When O2 Sn1 Zn1 in P4mm is calculated with LDA, the cell volume per atom is 15.9 Å³/atom.

When Cu2 Mg1 O4 Si1 in P$\bar{3}$m1 is calculated with LDA (remark: doubtful), the average DOS within approximately ±0.2 eV of the Fermi level is 0.342 states/eV per atom.

We ran PBEsol on KYS2 in R-3m and found that its cell volume per atom is 25.1 Å³/atom. In experiments on it, the volume is 25.54 Å³/atom (293 K, diffraction).

When MgCdSSe in R3m (+2.4% uniaxial strain along [0001]) is calculated with PBEsol, the cell volume per atom is 25.6 Å³/atom.